Calculated properties

compound; space group; method; cell volume per atom [Å3/atom]; experiment
ω-Nb; P6/mmm, No. 191; GFN1-xTB (tight binding); 19.8; Nb (Im-3m): volume = 18.07 Å³/atom (diffraction)